First-principles data

Task: estimate the HSE06 result for In₂Ni₅ (Cccm) (-3% biaxial strain parallel to (001)).
Answer: volume per atom 13.0 Å³/atom

When unstrained Sb2AsS2 (C2/m) is measured, the volume is 24.04 Å³/atom (diffraction).
Task: estimate the r2SCAN+D3(BJ) result for Sb₂AsS₂ (C2/m) (+1.5% biaxial strain parallel to (100)).
Answer: volume per atom 24.9 Å³/atom